Compound & Symmetry & Case & Functional & Total magnetic moment per atom [μB per atom] & experiment \\
\hline
FeCoPdNi & #10 & +1% equibiaxial strain in (001) & LAK & 1.48 & unstrained Fe0.25Co0.25Ni0.25Pd0.25 (alloy, Fm-3m): saturation moment per atom 1.478 μB (magnetization isotherm at 50 K) \\